{"formula": "orthorhombic BaZnF₄", "sg": "Cmc2₁", "xc": "B3LYP", "computed energy band gap [eV]": 7.12}
{"formula": "Sr2PbO4-type Cd₂SnO₄", "experimental value": "volume = 12.51 Å³/atom (diffraction)", "xc": "SCAN", "V/N [Å³/atom]": 12.7}
{"formula": "tetragonal Zr₂Co", "sg": "I4/mcm", "experimental value": "formation enthalpy = -79.19 kJ/mol (298 K, direct synthesis calorimetry)", "xc": "B3LYP", "formation enthalpy [eV atom⁻¹]": -0.18}
{"formula": "monoclinic Ca₄LaO(BO₃)₃", "sg": "Cm", "experimental value": "volume = 13.01 Å³/atom (diffraction)", "xc": "vdW-DF2", "V/N [Å³/atom]": 13.6}
{"formula": "O3-LiCoO₂", "experimental value": "bulk modulus = 149 GPa", "xc": "r2SCAN+D4, Reuss's bound, as under hydrostatic pressure", "bulk modulus [GPa]": 161}
{"formula": "rutile TiO2", "sg": "P42/mnm", "case": "on the r2SCAN structure", "experimental value": "band gap = 2.9 eV (rutile, indirect)", "xc": "LC-ωPBE", "computed energy band gap [eV]": 8.79}
{"formula": "tetragonal ErVO₄", "sg": "I4₁/amd", "experimental value": "a = 7.098, c = 6.272 Å (diffraction)", "xc": "vdW-DF-cx", "a-axis length [Å]": 7.065, "lattice parameter c [Å]": 6.223}
{"formula": "antifluorite Mg₂Si", "case": "at the r²SCAN equilibrium geometry", "experimental value": "band gap = 0.78 eV (antifluorite, indirect, extrapolated to 0 K, electrical measurements)", "xc": "r2SCAN's gap plus its shift to 300 K, by r2SCAN's harmonic phonons, and in part a learned potential's expansion of a structure that it relaxed and DFT didn't", "computed energy band gap [eV]": 0.39}
{"formula": "α′-NaV₂O₅", "case": "geometry: r2SCAN+U", "experimental value": "optical gap = 0.9 eV (single crystal, 300 K, ellipsometry)", "xc": "r2SCAN+U with independent particles and r2SCAN+U's gap, where absorption reaches 1 per μm", "computed optical (excitonic) gap [eV]": 0.92}
{"formula": "monoclinic SrMgF₄", "sg": "P2₁", "case": "at the r²SCAN equilibrium geometry", "xc": "r2SCANh", "computed energy band gap [eV]": 8.76}
{"formula": "C15 ZrCo2", "sg": "Fd-3m", "xc": "rev-vdW-DF2", "net magnetization [μB/atom]": 0.00}
{"formula": "rhombohedral CrBr₃", "sg": "R-3", "experimental value": "formation enthalpy = -433 kJ/mol (298 K)", "xc": "HSEsol", "formation enthalpy [eV atom⁻¹]": -1.11}
{"formula": "tetragonal Eu₂ZnGe₂OS₆", "sg": "P-42₁m", "experimental value": "a = 9.397, c = 6.159 Å (powder XRD)", "xc": "BEEF-vdW", "a-axis length [Å]": 9.515, "lattice parameter c [Å]": 6.244}
{"formula": "monoclinic La₂MgTiO₆", "sg": "P2₁/c", "experimental value": "a = 5.564 Å (powder XRD, on the paper's own axes)", "xc": "r2SCAN+D3", "a-axis length [Å]": 5.542, "lattice parameter b [Å]": 5.561, "lattice parameter c [Å]": 9.591, "interaxial angle β [deg]": 125.22}
{"formula": "1T-VSe₂", "sg": "P-3m1", "experimental value": "bulk modulus = 46.5 GPa (1T trigonal, 300 K, high-pressure powder x-ray diffraction)", "xc": "revPBE+D3, Reuss's bound, as under hydrostatic pressure", "bulk modulus [GPa]": 55}
{"formula": "tetragonal BaMn₂Sb₂", "sg": "I4/mmm", "xc": "revPBE+D3", "remark": "D3 may have made this false; in its own antiferromagnetic order", "net magnetization [μB/atom]": 0.00}